- Mg2Zn3S4Se in R3m, cell parameters taken from Cd2Zn3S4Se: DFT-PBEsol (remark: without LO-TO splitting) top optical phonon 382 cm-1
- ZrW5N6 in P-31m: DFT-PBE (remark: without LO-TO splitting) top optical phonon 578 cm-1
- GeSi3O8 in Cmmm: PET-MAD-S 1.6 (machine-learned potential) (remark: without LO-TO splitting) top optical phonon 913 cm-1
- RuCoSi4 in R-3m: MACE-MPA-0 (machine-learned potential) (remark: without LO-TO splitting) top optical phonon 334 cm-1
- GeSi7 in P-43m, -2.25% biaxial strain parallel to (001), zero out-of-plane strain: DFT-PBEsol (remark: without LO-TO splitting) top optical phonon 525 cm-1
- Hg3Zn3S5Se in P3m1: MACE-MPA-0+D3(BJ) (machine-learned potential) (remark: without LO-TO splitting) top optical phonon 322 cm-1
- CdCl2-type MnCl2 in R-3m, cell parameters taken from CdCl2: vdW-DF-C09 (remark: without LO-TO splitting) top optical phonon 230 cm-1; vs measured: unstrained MnCl2 (R-3m): highest zone-centre phonon 234.5 cm⁻¹ (298 K, A1g mode, Raman)
- WMo3S8 in P-6m2: PET-OMat-S+D3(BJ) (machine-learned potential) (remark: without LO-TO splitting) top optical phonon 462 cm-1
- CdI2-type PdTe2, strained +2.25% in shear between [1-100] and [0001]: PET-OMAD-S (machine-learned potential) (remark: without LO-TO splitting) top optical phonon 181 cm-1
- Li3Bi in P63/mmc, -1.6% uniaxial strain along [0001]: DFT-PBE (remark: without LO-TO splitting) top optical phonon 414 cm-1
- ScAl3O6 in R3: SevenNet-l3i5 (machine-learned potential) (remark: without LO-TO splitting) top optical phonon 699 cm-1
- Sc3AlN4 in P-43m, uniaxial [110] strain of -1.5%: SevenNet-0+D3(BJ) (machine-learned potential) (remark: without LO-TO splitting) top optical phonon 693 cm-1
- LaGdV2O6 in P4/mmm: CHGNet 0.3.0 (machine-learned potential) (remark: not the ground state; without LO-TO splitting) top optical phonon 564 cm-1
- ZnTiCTe in R3m: DFT-PBE (remark: without LO-TO splitting) top optical phonon 755 cm-1
- Cd2SSe in P-6m2, +2.4% biaxial strain parallel to (0001), zero out-of-plane strain: PBEsol+D3(BJ) (remark: without LO-TO splitting) top optical phonon 210 cm-1
- D022 TiAl3: DFT-r2SCAN (remark: without LO-TO splitting) top optical phonon 363 cm-1
- In6SbAs2P3 in P31m: DFT-PBE (remark: without LO-TO splitting) top optical phonon 292 cm-1
- TiAl in Pm-3m, on the lattice of ScAl: PBEsol+U (remark: without LO-TO splitting) top optical phonon 236 cm-1
- InSbSTe2, two-dimensional (2D) nanosheet: revPBE+D3(BJ) (remark: without LO-TO splitting) top optical phonon 248 cm-1
- zinc-blende SiGe in F-43m: DFT-PBE (remark: without LO-TO splitting) top optical phonon 401 cm-1; vs measured: Si0.5Ge0.5 (diamond-type random alloy, Fd-3m): highest zone-centre phonon 490 cm⁻¹ (film, 300 K, Raman scattering)
- Ag2CuSn in Fm-3m: DFT-PBE (remark: without LO-TO splitting) top optical phonon 134 cm-1
- Ge5Si3 in P3m1, under 2 GPa: GFN1-xTB (tight binding) (remark: without LO-TO splitting) top optical phonon 449 cm-1
- BiIn2GaO6 in R3: MACE-MPA-0 (machine-learned potential) (remark: without LO-TO splitting) top optical phonon 574 cm-1
- Hf7Nb2 in P-6m2: PET-MAD-S 1.6 (machine-learned potential) (remark: without LO-TO splitting) top optical phonon 171 cm-1
- Cd2AsBr in P-6m2: PET-OMat-S (machine-learned potential) (remark: without LO-TO splitting) top optical phonon 136 cm-1
- RbTlPtI6 in F-43m: PET-OMat-S (machine-learned potential) (remark: without LO-TO splitting) top optical phonon 174 cm-1
- Ba2AlSbO6 in P4/mmm: MACE-MPA-0 (machine-learned potential) (remark: without LO-TO splitting) top optical phonon 650 cm-1
- Pt3Al3BC in Amm2: PET-OMat-S (machine-learned potential) (remark: without LO-TO splitting) top optical phonon 594 cm-1
- InGaN2 in P-4m2, -3% biaxial strain in the (001) plane, other dimensions held: SevenNet-0 (machine-learned potential) (remark: without LO-TO splitting) top optical phonon 636 cm-1
- ferroelectric orthorhombic ZrO2, +1% biaxial strain parallel to (001), zero out-of-plane strain: PET-OMAD-S (machine-learned potential) (remark: without LO-TO splitting) top optical phonon 688 cm-1; vs measured: unstrained ZrO2 (monoclinic, P21/c): highest zone-centre phonon 757 cm⁻¹ (highest Raman-active mode, Raman spectroscopy)
- CdSnSeTe in Pmm2: PET-OMat-S (machine-learned potential) (remark: without LO-TO splitting) top optical phonon 147 cm-1
- Fe8CuNi3 in P-3m1: SevenNet-0 (machine-learned potential) (remark: without LO-TO splitting) top optical phonon 293 cm-1